{"formula": "Al₅B₂P₂As₅", "sg": "#160", "case": "biaxially strained by +1% in the (0001) plane", "xc": "r²SCAN", "mean atomic volume [A^3/atom]": 19.9}
{"formula": "B₆NP₅", "sg": "#25", "case": "biaxially strained by -3% in the (001) plane", "xc": "r²SCAN", "mean atomic volume [A^3/atom]": 10.2}
{"formula": "ScKFr₂Cl₆", "sg": "#225", "xc": "r²SCAN", "mean atomic volume [A^3/atom]": 32.9}
{"formula": "HfAg₂SO₆", "sg": "#146", "xc": "HSE", "mean atomic volume [A^3/atom]": 12.4}
{"formula": "Ni4CrSe8", "sg": "F-43m", "xc": "PET-OMat-S (machine-learned potential)", "remark": "not the ground state", "mean atomic volume [A^3/atom]": 19.7}
{"formula": "chalcopyrite AlAgSe₂", "case": "[110] axis strained uniaxially by +0.8%", "xc": "r²SCAN", "mean atomic volume [A^3/atom]": 24.6, "lab value": "unstrained AlAgSe2 (I-42d): volume = 23.83 Å³/atom (diffraction)"}
{"formula": "NbIrSi", "sg": "Pnma", "xc": "MACE-MPA-0 (machine-learned potential)", "mean atomic volume [A^3/atom]": 15.0, "lab value": "volume = 14.76 Å³/atom (diffraction)"}
{"formula": "HgCl₂", "sg": "#62", "xc": "rev-vdW-DF2", "mean atomic volume [A^3/atom]": 27.5, "lab value": "volume = 27.37 Å³/atom (diffraction)"}